Calculated properties

Task: estimate the r²SCAN result for trigonal Pt2 Si3 (P3̄m1) (remark: without LO-TO splitting).
Answer: highest Γ-point phonon frequency 320 cm⁻¹

Task: estimate the r²SCAN result for α-Zr.
Answer: (ρλ)_ab 16.55 10⁻¹⁶ Ω m² and ρ × λ parallel to the c axis 11.65 10⁻¹⁶ Ω m²

Task: estimate the PBEsol result for tetragonal Ag1 Ti2 (I4/mmm).
Answer: N(E) within ~0.2 eV of E_F 0.757 states/eV per atom, avg. Fermi velocity v_F 3.158 10⁵ m/s, orientationally averaged unscreened plasma frequency 4.043 eV, ħω_p,ab 3.767 eV, Drude ħω_p (c-axis component) 4.544 eV and orientationally averaged ρλ figure of merit 12.58 10⁻¹⁶ Ω m²

Task: estimate the PBEsol result for B2 TiRu.
Answer: frequency of the highest optical mode at Γ in the computed cell 277.2 cm⁻¹, Poisson's ratio (Hill) 0.286, longitudinal wave speed c_L in a polycrystal 6.674 km s⁻¹, polycrystalline shear wave velocity 3.651 km s⁻¹ and Debye temperature derived from elastic moduli 501.5 K

Task: estimate the r²SCAN result for γ-CuTi-type ZrAg.
Answer: phonon-limited in-plane resistivity ρ_ab at 300 K 15.40 micro-ohm cm, 300 K lattice-scattering resistivity along c 18.11 micro-ohm cm, electron-phonon interaction constant lambda 0.281 and electronic MFP λ_e (T = 300 K) 8.619 nm

Task: estimate the PBE result for layered LiRhO₂ (remark: without LO-TO splitting).
Answer: highest Γ-point phonon frequency 486 cm⁻¹

Task: estimate the PET-OMat-S (machine-learned potential) result for AgCuIn (F-43m).
Answer: min. optical phonon freq. at Γ (imag. as negative) 105.5 cm⁻¹

In experiments on TiRh3 (Pm-3m), the volume is 13.96 Å³/atom (diffraction).
Q: What does PBEsol give for L12 TiRh₃?
A: The cell volume per atom is 14 Å^3/atom.